First-principles data

According to PBEsol, Mg₃GaO in Pm-3m has a theoretical bandgap of 0.00 eV.
At the OFR2 level, Hf₂N₂O in I4/mmm shows a theoretical bandgap of 2.00 eV.
According to HSE06, AuAl in P4/nmm has a theoretical bandgap of 0.00 eV. In the lab, AuAl (phase not stated) shows a band gap of 0 eV (metallic, no gap).
At the DD-RSH-CAM level, LiNbSeO₆ in R3 shows a theoretical bandgap of 3.97 eV.
At the WC level, Ti2WCu in P4/mmm (on the lattice of Ti2WAl) shows a theoretical bandgap of 0.00 eV.
At the TASK level, argutite (GeO₂) (-0.8% uniaxial deformation along [001]) shows a theoretical bandgap of 3.23 eV. Experiment gives unstrained GeO2 (rutile, P42/mnm) a band gap of 4.68 eV.
At the HSE06 level, SrPb₂Bi in P4/mmm (+1.6% equibiaxial strain in (110), other strain components zero) shows a theoretical bandgap of 0.00 eV.
At the HSE06 level, Co₃IrGeSi₃ in R3 shows a theoretical bandgap of 0.00 eV.
At the revTPSS level, ZrNbN2 in P4/mmm (+3.38% shear strain between [110] and [001]) shows a theoretical bandgap of 0.00 eV.
According to HSE06, ordered AlP₀.₅Sb₀.₅ in R3m (pressurized to 4 GPa) has a theoretical bandgap of 0.94 eV.
According to evGW0@r²SCAN, SbBr₃ in P-1 (pressurized to 1 GPa) has a theoretical bandgap of 3.20 eV.
According to HISS, MnAu₄ in I4/m (fixed TiAu₄ cell) has a theoretical bandgap of 0.00 eV.
At the HSE06 level, Ca3SnTe4 in Pm-3m shows a theoretical bandgap of 0.59 eV.
According to DSH, NbSe2H in R3m (on the lattice of NbS2H) has a theoretical bandgap of 1.45 eV.
According to AM05, Au₂Cu in P4/nmm has a theoretical bandgap of 0.00 eV.
According to PBEsol, BaBi2Al2O7 in R32 (+0.75% biaxial strain in the (0001) plane) has a theoretical bandgap of 3.35 eV.
At the HSE06 level, body-centered cubic Mo (-0.5% uniaxial deformation along [110]) shows a theoretical bandgap of 0.00 eV. Experimentally, unstrained Mo (Im-3m) has a band gap of 0 eV (a metal, no gap).
According to HSEsol, wolframite-type MgMoO₄ in P2/c has a theoretical bandgap of 3.91 eV. Experimentally, MgMoO4 (C2/m) has an optical gap of 4.97 eV (the energy at which the edge's Urbach tails converge, from 100 to 500 K, by optical absorption, on a single crystal).
At the HSE06 level, Zn3SSe2 in P31m shows a theoretical bandgap of 2.56 eV.
According to PBEsol+DMFT, Ti3GaC in Pm-3m has a theoretical bandgap of 0.00 eV.
According to HSE06, HfTi₂SiC₄ in P3m1 (biaxially strained by -0.8% in the (0001) plane) has a theoretical bandgap of 1.31 eV.
According to r²SCAN+D3(BJ)-ATM, ZnAl₂O₄ in Cmcm has a theoretical bandgap of 4.43 eV.
At the TM level, Sc₂MoB₆ in P6/mmm shows a theoretical bandgap of 0.00 eV.
At the r2SCAN level, TiNi₂Si₂ in P4/mbm shows a theoretical bandgap of 0.00 eV.